DFT results

wurtzite ZnO (P6_3mc), neutral hydrogen interstitial, supercell of 36 atoms
functional: DFT (PBEsol)
largest host-atom relaxation distance: 0.810 Å

HfZrN2 (P-6m2), (11-20) surface, 6.3 Å film
functional: DFT (PBEsol)
work function: 3.85 eV

PtSSe (P3m1)
functional: PBE+D3(BJ)
density of states N(E) averaged over approximately EF ± 0.4 eV: 0.213 states/eV per atom

Cs2AgYCl6 (Fm-3m), barium-for-yttrium substitution, 1 out of 4
functional: MACE-MPA-0 (machine-learned potential)
substitutional energy: 1.64 eV

Li2AgCu2Cl5 (C2/m)
functional: MACE-MPA-0 (machine-learned potential)
largest normal-mode wavenumber at the simulation cell's Brillouin-zone center: 346.5 cm⁻¹

HfZrSe4 (P21/m), (010) surface, 7.9 Å film
functional: PET-MAD-S 1.6+D3(BJ) (machine-learned potential)
specific surface energy: 0.97 J/m2

NaNbO3 (R3c), N substituting for O, 16.7% N
functional: DFT (PBE)
total spin moment ms of the cell: 1 Bohr magnetons
maximum atom-resolved spin moment: 0.499 Bohr magnetons

TiWN2 (Cm), neutral tungsten-on-titanium antisite defect (site 2 of 2), supercell of 24 atoms
functional: DFT (PBE)
mean radial displacement of the defect's first coordination shell (positive outward): -0.011 Å
largest host-atom relaxation distance: 0.028 Å

ZrInC2 (P2/m)
functional: DFT (PBEsol)
unit-cell edge length a: 5.648 Å
b-axis length: 3.389 Å
c: 8.246 Å
calculated density: 7.263 g cm⁻³
average nearest-neighbor distance ⟨dNN⟩: 2.323 Å
lattice parameter β (conventional cell): 91.63 deg

CuIrAl (Pmmm), neutral carbon interstitial, supercell of 24 atoms
functional: DFT (PBEsol)
largest host-atom relaxation distance: 1.128 Å

WMoGe2Si2 (C2/m)
functional: WC
density of states N(E) averaged over approximately EF ± 0.2 eV: 0.138 states/eV per atom

(111)-oriented Cu2O surface (Pn-3m), 7.5 Å slab
functional: DFT (PBE)
specific surface energy: 0.76 J/m2

cubic Laves phase CaNi2
functional: DFT (PBEsol)
unit-cell edge length a: 7.073 Å
measured: a = 7.241 Å (297 K, powder XRD)

Li2ZnSi3 (Cm), neutral lithium-on-silicon antisite defect (next to 3 Li and 4 Si), supercell of 24 atoms
functional: PBE+D3
density of states N(E) averaged over approximately EF ± 0.4 eV: 0.225 states/eV per atom

SiO2 (I41/amd), Ag substituting for Si, 1 in 10
functional: SevenNet-0+D3(BJ) (machine-learned potential)
substitutional energy: 11.53 eV

ScInO3 (R32)
functional: DFT (PBE)
remark: doubtful: it includes the strain energy of another functional's geometry
heat of formation: -2.50 eV atom⁻¹

L11 NiCu (R-3m), (10-10) surface, 4.4 Å film
functional: DFT (PBE)
work function: 4.74 eV

Ba2SrPbSn4O12 (I4/mmm)
functional: DFT (PBE)
me*: 0.18 mₑ

(11-20)-oriented wurtzite AlP surface, 9.6 Å slab
functional: DFT (PBEsol)
calculated Eg^dir: 1.829 eV
measured: bulk AlP (F-43m): smallest direct gap 3.62 eV

HfZrTaSe6, bismuth-for-selenium substitution (next to 2 Ta and 1 Zr) in a sheet, 1 out of 18
functional: DFT (PBEsol)
remark: doubtful
work function: 4.87 eV

WSSe (P-3m1), ultrathin sheet, thickness of 2 layers
functional: PBE+D3(BJ)
calculated band gap: 1.01 eV
measured: WSSe (P3m1): optical gap 1.84 eV (film, 1 layer, photoluminescence band centre)

Al4AsP3 (P-43m)
functional: DFT (PBEsol)
K0: 83 GPa

ordered GaSb0.25As0.75 (P-43m)
functional: DFT (LDA)
shear modulus (VRH average): 41.20 GPa
isotropic Young's modulus in the Voigt–Reuss–Hill (VRH) scheme: 103.0 GPa
energy relative to the composition-weighted average of GaSb and GaAs in their F-43m forms: 25.86 meV/atom
Voigt-Reuss-Hill Poisson ratio ν_VRH: 0.250
Vickers hardness (empirical model): 6.222 GPa
polycrystalline longitudinal elastic wave velocity vl: 4.729 km/s

vacancy-ordered double perovskite Cs2PtI6, aluminum-for-platinum substitution, 1 out of 4
functional: r2SCAN+rVV10
remark: doubtful: it includes the strain energy of another functional's geometry
substitutional energy: -1.49 eV